DFT results

Compound & Symmetry & Case & expt. & Theory & Remark & Result \\
\hline
GeSi$_{3}$O$_{8}$ & P2/m & nitrogen on the oxygen site ($\mathrm{N_{O}}$) (site 4 of 4), 6.25% N doping & - & DFT-PBE & - & computed widest DOS gap near the Fermi level E$_{F}$ 2.146 eV; computed gap between the highest occupied and lowest unoccupied levels 0.538 eV \\
GaF$_{3}$ & R$\bar{3}$c & silicon on the gallium site ($\mathrm{Si_{Ga}}$), substitution level 1/8 & undoped GaF3 (R-3c): band gap 9.8 eV & DFT (LDA) & - & computed widest DOS gap near the Fermi level E$_{F}$ 3.841 eV; computed gap between the highest occupied and lowest unoccupied levels 0.000 eV \\
SnGe$_{3}$Si$_{2}$N$_{8}$ & Imm2 & neutral tin antisite on the silicon site ($\mathrm{Sn_{Si}}$), supercell size: 28 atoms & - & HSE06@PBE & - & computed widest DOS gap near the Fermi level E$_{F}$ 3.355 eV; computed gap between the highest occupied and lowest unoccupied levels 3.355 eV \\
α-MnSO$_{4}$ & - & - & - & DFT-PBEsol & - & computed widest DOS gap near the Fermi level E$_{F}$ 1.453 eV; computed gap between the highest occupied and lowest unoccupied levels 1.453 eV \\
ZnS & R3m & neutral sulfur-site vacancy ($\mathrm{V_{S}}$) (site 4 of 4), supercell size: 32 atoms & undoped ZnS (β, F-43m): band gap 3.6 eV (0 K) & PBE0@PBE & - & computed widest DOS gap near the Fermi level E$_{F}$ 3.156 eV; computed gap between the highest occupied and lowest unoccupied levels 3.156 eV \\
tetragonal rutile SnO$_{2}$ & - & germanium on the tin site ($\mathrm{Ge_{Sn}}$), substitution level 1/8 & undoped SnO2 (rutile, P42/mnm): band gap 3.6 eV (single crystal) & PBEsol+D3(BJ) & - & computed widest DOS gap near the Fermi level E$_{F}$ 0.667 eV; computed gap between the highest occupied and lowest unoccupied levels 0.667 eV \\
CdCl$_{2}$ & - & atomically thin sheet & - & HSEsol & - & computed widest DOS gap near the Fermi level E$_{F}$ 5.190 eV; computed gap between the highest occupied and lowest unoccupied levels 5.190 eV \\
YLaH$_{6}$O$_{6}$ & P$\bar{6}$ & neutral lithium at an interstitial site ($\mathrm{Li_{i}}$), supercell size: 28 atoms & - & DFT-HSE06 & - & computed widest DOS gap near the Fermi level E$_{F}$ 3.843 eV; computed gap between the highest occupied and lowest unoccupied levels 1.074 eV; net magnetic moment of the simulation cell (spin only) 1 Bohr magnetons; largest on-site spin moment 0.052 Bohr magnetons \\
AlInAsP & Pmm2 & - & - & HSE06@PBE & - & computed widest DOS gap near the Fermi level E$_{F}$ 1.785 eV; computed gap between the highest occupied and lowest unoccupied levels 1.785 eV \\
K3TaO8 & I-42m & neutral O vacancy (5-fold site), 24-atom cell & - & r2SCAN+rVV10 & - & computed widest DOS gap near the Fermi level E$_{F}$ 3.735 eV; computed gap between the highest occupied and lowest unoccupied levels 3.735 eV \\
Y3InN4 & I4/mmm & - & - & DFT-r2SCAN & - & computed widest DOS gap near the Fermi level E$_{F}$ 1.332 eV; computed gap between the highest occupied and lowest unoccupied levels 1.332 eV \\
Y$_{2}$CsCAs & P4mm & calcium on the yttrium site ($\mathrm{Ca_{Y}}$), (001) biaxial strain ε$_{∥}$ = +1% (ordered-cell indexing), 8.33% Ca & - & PBE0 & doubtful & computed widest DOS gap near the Fermi level E$_{F}$ 1.060 eV \\
Zn$_{6}$S$_{5}$Se & P3m1 & - & - & DFT-PBE & - & computed widest DOS gap near the Fermi level E$_{F}$ 1.498 eV; computed gap between the highest occupied and lowest unoccupied levels 1.498 eV \\
Ge$_{2}$Si$_{3}$ & Cm & - & - & DFT-PBEsol & doubtful: the k-points may have missed a band edge, or a crossing of bands & computed widest DOS gap near the Fermi level E$_{F}$ 0.455 eV; computed gap between the highest occupied and lowest unoccupied levels 0.455 eV \\
H4PF & P63mc & S substituting for F, 1 in 6 & - & PBEsol0 & - & computed widest DOS gap near the Fermi level E$_{F}$ 4.426 eV; computed gap between the highest occupied and lowest unoccupied levels 1.327 eV; net magnetic moment of the simulation cell (spin only) 1 Bohr magnetons; largest on-site spin moment 0.529 Bohr magnetons \\
Sn$_{2}$Rb$_{2}$O$_{3}$ & R$\bar{3}$m & - & - & DFT-HSE06 & - & computed widest DOS gap near the Fermi level E$_{F}$ 2.088 eV; computed gap between the highest occupied and lowest unoccupied levels 2.088 eV \\
ZrSiO$_{4}$ & F$\bar{4}$3m & neutral oxygen-site vacancy ($\mathrm{V_{O}}$), supercell size: 24 atoms & undoped ZrSiO4 (I41/amd): band gap 7.1 eV (estimate from synchrotron-excited luminescence spectra) & HSE06@PBE & - & computed widest DOS gap near the Fermi level E$_{F}$ 4.478 eV; computed gap between the highest occupied and lowest unoccupied levels 4.478 eV \\
ZnSiO3 & R32 & Al substituting for Si, 1 in 8 & - & DFT (LDA) & - & computed widest DOS gap near the Fermi level E$_{F}$ 3.343 eV; computed gap between the highest occupied and lowest unoccupied levels 0.000 eV \\
BiSb$_{3}$S$_{3}$Te$_{3}$ & P1 & neutral lithium at an interstitial site ($\mathrm{Li_{i}}$), supercell size: 30 atoms & - & DFT (LDA) & - & computed widest DOS gap near the Fermi level E$_{F}$ 0.380 eV; computed gap between the highest occupied and lowest unoccupied levels 0.000 eV \\
GaInSe$_{2}$ & P3m1 & - & - & HSE06+D3(BJ) & - & computed widest DOS gap near the Fermi level E$_{F}$ 1.132 eV; computed gap between the highest occupied and lowest unoccupied levels 1.132 eV \\
ZnCdS$_{2}$ & P3m1 & - & - & DFT-PBEsol & - & computed widest DOS gap near the Fermi level E$_{F}$ 1.224 eV; computed gap between the highest occupied and lowest unoccupied levels 1.224 eV \\
andalusite (Al$_{2}$SiO$_{5}$) & - & neutral oxygen self-interstitial ($\mathrm{O_{i}}$), supercell size: 32 atoms & undoped Al2SiO5 (andalusite, Pnnm): band gap 9.2 eV (300 K, normal-incidence specular reflectance) & revTPSS & - & computed widest DOS gap near the Fermi level E$_{F}$ 3.392 eV; computed gap between the highest occupied and lowest unoccupied levels 3.392 eV \\
W$_{2}$Se$_{3}$Te & P3m1 & - & - & HSE06@PBE & - & computed widest DOS gap near the Fermi level E$_{F}$ 1.297 eV; computed gap between the highest occupied and lowest unoccupied levels 1.297 eV \\
Ta2O5 & Cmmm & Mo substituting for Ta, 1 in 8 & undoped Ta2O5 (Amm2): band gap 4.0 eV (powder, diffuse reflectance) & HSE06@PBE & - & computed widest DOS gap near the Fermi level E$_{F}$ 1.883 eV; computed gap between the highest occupied and lowest unoccupied levels 1.808 eV; net magnetic moment of the simulation cell (spin only) 1 Bohr magnetons; largest on-site spin moment 0.773 Bohr magnetons \\